DFT results

1. tetragonal Ag2 Cl10 Cs7 (I-4m2, #119): r2SCAN+rVV10 mean atomic volume 31.8 Å³/atom
2. tetragonal Li13 Pd3 (P4/m, #83): r2SCAN mean atomic volume 15.7 Å³/atom
3. monoclinic O4 Ru1 Tl1 (C2/c, #15): r2SCAN mean atomic volume 12.5 Å³/atom
4. hexagonal lead chloroiodide (P-62m, #189): r2SCAN+rVV10 mean atomic volume 29.6 Å³/atom
5. rhombohedral Co4 Fe1 Mn1 Ti2 (R3m, #160): r2SCAN mean atomic volume 12.5 Å³/atom
6. half-Heusler MgPtSb (F-43m): PBE mean atomic volume 21.4 Å³/atom
7. trigonal titania (P-31m, #162): r2SCANh mean atomic volume 10.1 Å³/atom; vs measured: TiO2 (P42/mnm): volume 10.40 Å³/atom (diffraction)
8. triclinic H2 In3 P1 Te3 (P1, #1): r2SCAN mean atomic volume 31.1 Å³/atom
9. rhombohedral elemental antimony: r2SCAN+rVV10 mean atomic volume 30.7 Å³/atom; vs measured: volume 30.21 Å³/atom (299 K, diffraction)
10. monoclinic Al1 Au1 Si1 Te4 (C2, #5): r2SCAN mean atomic volume 33.5 Å³/atom
11. LiMn2O2F3 (Cmcm): r2SCAN+U mean atomic volume 11.7 Å³/atom
12. KTlCrCl4 (P21): r2SCAN+rVV10 mean atomic volume 27.1 Å³/atom